Formula  Symmetry  System  Functional  Remark  Result  lab value
CdHgSSe  P6_3mc, hexagonal  -  Stillinger-Weber (force field)  -  volume 26 Å³ per atom  -
Rh3W  P6_3/mmc, hexagonal  -  DFT-r2SCAN  -  density 14.56 g/cm³; mean distance to the nearest neighbour 2.682 Å; lattice constant a 5.465 Å; lattice constant c 4.342 Å; mean distance from Rh to its 12 nearest neighbours 2.708 Å  a = 5.453, c = 4.35 Å (MgCd3 type, ordered by annealing at 1200 C, X-ray diffraction)
Nb4TiTaSi4  P4/m, tetragonal  +1% (001) biaxial strain, out-of-plane dimension fixed  DFT-HSE06  -  density of states within about 0.2 eV of the Fermi level 0.407 states/eV per atom; energy relative to the unstrained cell 4.970 meV/atom; mean in-plane stress, positive in tension 4.922 GPa  -
H  Pa-3  at 4 GPa  PBEsol+D3  without LO-TO splitting  top optical phonon 4059 cm⁻¹  H2 (P63/mmc) at ambient pressure: highest zone-centre phonon 4150 cm⁻¹ (coherent Raman spectroscopy of the Q1(0) vibron)
MnFe3Ta2  R-3m, rhombohedral  -  DFT-r2SCAN  -  volume 13 Å³ per atom  -
Si2STeSe2  Cm, monoclinic  -  rVV10  -  volume 29 Å³ per atom  -
FeS  P4/nmm, tetragonal  -1% uniaxial deformation along [100]  PBEsol+DMFT  -  largest lasting moment of a d shell in the paramagnet 0.255 μB; largest instantaneous moment of a d shell 1.800 μB; mass enhancement of the quasiparticles 1.440  -
rock-salt TlBr  Fm-3m, cubic  -  CHGNet 0.3.0 (machine-learned potential)  without LO-TO splitting  top optical phonon 18 cm⁻¹  TlBr (Pm-3m): zone-centre TO phonon 43 cm⁻¹ (table mostly at 300 K)
Zr2HfC3  P3m1, trigonal  -0.8% (0001) biaxial strain  DFT-HSE06  without LO-TO splitting  top optical phonon 695 cm⁻¹  -
BiLa3Sc4O12  P1, triclinic  -  DFT-r2SCAN  -  volume 13 Å³ per atom  -
Bi2O2Te  I4/mmm, tetragonal  +1.6% (001) biaxial strain, out-of-plane dimension fixed  TPSS  -  calculated band gap 0.0 eV  -
GaPO4  I-4, tetragonal  -  DFT-PBEsol  -  calculated smallest direct gap 5.053 eV  GaPO4 (P3121): band gap 7.1 eV
In2BiSb  P-4m2  -  LAK  doubtful: it includes the strain energy of another functional's geometry  energy of mixing from InSb and InBi in the F-43m structure 7.025 meV/atom  -
ZrAuPdAl  F-43m  -  r2SCAN+SOC  -  density of states within about 0.2 eV of the Fermi level 0.426 states/eV per atom; mean Fermi velocity 5.889 10⁵ m/s  -
Pb4SeTe3  Cmmm, orthorhombic  -  GW (G₀W₀@r2SCAN)  -  calculated band gap 0.8 eV  -
Be4MgS2Se3  Imm2, orthorhombic  -  TASK  -  mean electron mass 0.40 electron masses  -